HSE06 run on MgCdPb2P4 (I-4) finished: computed direct band gap = 0.623 eV
HISS run on Mg2ZnCdSe4 (Cm) finished: computed direct band gap = 3.012 eV
r²SCAN+rVV10 run on 15R-silicon carbide, uniaxial strain ε = +1.6% along [11-20] finished: computed direct band gap = 3.628 eV [measured: unstrained SiC (3C, F-43m): smallest direct gap 5.8 eV (X5v-X1c critical point transition, assigned with band calculation, reflectivity)]
HSE06 run on Cu2Al2SeSTe2 (C2) finished: computed direct band gap = 1.868 eV, reciprocal of the direction-averaged inverse hole effective mass = 0.370 m_0
HSE06 run on SiSn (P-6m2), +2% (0001) biaxial strain finished: computed direct band gap = 0.431 eV
DD-r²SCANH+SOC run on TaNbCo2Si2 (P-4m2), +1.5% (001) biaxial strain, out-of-plane dimension fixed (remark: doubtful: the step to a band edge, which was taken from another method's bands, may not hold here) finished: computed direct band gap = 1.754 eV
PBE0 run on SiH (R-3m) finished: computed direct band gap = 3.824 eV
DD-r²SCANH run on ZrSi5C6 (R3) finished: computed direct band gap = 2.949 eV
DD-r²SCANH run on LiZrPtGa (F-43m) finished: computed direct band gap = 2.301 eV
HSE12 run on CdHgS2 (C2), +2.4% (010) biaxial strain, out-of-plane dimension fixed finished: computed direct band gap = 2.019 eV
DD-RSH-CAM run on ZnTe (zinc telluride) (F-43m), uniaxial strain ε = +2.4% along [001] finished: computed direct band gap = 2.319 eV [measured: unstrained ZnTe (F-43m): band gap 2.26 eV]
DD-RSH-CAM run on MgTaVO2F8 (Cm) finished: computed direct band gap = 7.905 eV
HSE06 run on CaZrHf2O7 (C2), -1% biaxial strain in the (001) plane finished: computed direct band gap = 6.324 eV, strain energy per atom = 1.961 meV/atom, ⟨σ∥⟩ (tension positive) = -2.056 GPa
AM05 run on MgCd4S2Se3 (Imm2), +3% biaxial strain in the (001) plane finished: computed direct band gap = 0.954 eV
DD-r²SCANH run on ZnS (zinc sulfide) (R3m), +1.5% (0001) biaxial strain finished: computed direct band gap = 3.738 eV [measured: unstrained ZnS (sphalerite, F-43m): band gap 3.6 eV (at Γ)]
LDA run on BeZn2CdSeTe3 (Pm), pressurized to 4 GPa finished: computed direct band gap = 0.861 eV
optB88-vdW run on CaAgSeCl (R-3m), +3% (0001) biaxial strain, out-of-plane dimension fixed (remark: doubtful: it relaxed to a cell whose proportions differ from the given one's by over 8%) finished: computed direct band gap = 1.650 eV
HSE06 run on GeSiC2 (R3m), shear strain of +1.2% between the [1-100] and [0001] directions finished: computed direct band gap = 2.803 eV
GW (G₀W₀@PBEsol) run on InNbO4 (indium niobate) (Cmmm) finished: computed direct band gap = 3.556 eV
r2SCAN run on MgHgSn2As3P (P1), +1.5% (001) biaxial strain finished: computed direct band gap = 0.218 eV
DD-r²SCANH run on Sr2PbO4 (P21/m) finished: computed direct band gap = 4.368 eV [measured: Sr2PbO4 (Pbam): optical gap 1.75 eV (roughly, at room temperature, by diffuse reflectance, on a powder)]
MS0 run on MgV2O6 (C2/m) finished: computed direct band gap = 3.280 eV
HSE06+D3 run on 1T-platinum disulfide, shear strain of +1.12% between the [1-100] and [0001] directions finished: computed direct band gap = 1.730 eV, strain energy per atom = 0.127 meV/atom, shear stress τ = 0.217 GPa
DD-r²SCANH run on AlBN2 (P3m1), pressurized to 10 GPa finished: computed direct band gap = 7.675 eV
r2SCAN run on Mg3ZnTi2O8 (R-3m) finished: computed direct band gap = 4.271 eV
r²SCANh+SOC run on Ag3TaS3Se (R3m) finished: computed direct band gap = 3.102 eV
AK13 run on Sn3SSe5 (R3), shear strain of +2.4% between the [1-100] and [11-20] directions finished: computed direct band gap = 1.490 eV [measured: unstrained Sn3SSe5 (alloy, P-3m1): optical gap 1.41 eV (300 K, piezoreflectance)]
r²SCAN+rVV10 run on HfSe2 (R-3m) finished: computed direct band gap = 1.738 eV [measured: HfSe2 (1T, P-3m1): smallest direct gap 2.02 eV (reflectivity)]
r²SCAN0+SOC run on CaLa2SnO6 (R3) finished: computed direct band gap = 6.925 eV
HSE06 run on Cd2Hg3Se5 (R3m) finished: computed direct band gap = 0.354 eV
HSE06 run on KMgBN2 (I-4m2) finished: computed direct band gap = 2.504 eV
HSE06 run on zinc blende boron phosphide (F-43m), uniaxial strain ε = -1% along [110] finished: computed direct band gap = 4.183 eV [measured: BP (F-43m): smallest direct gap 4.25 eV (film, photo- and electroreflectance)]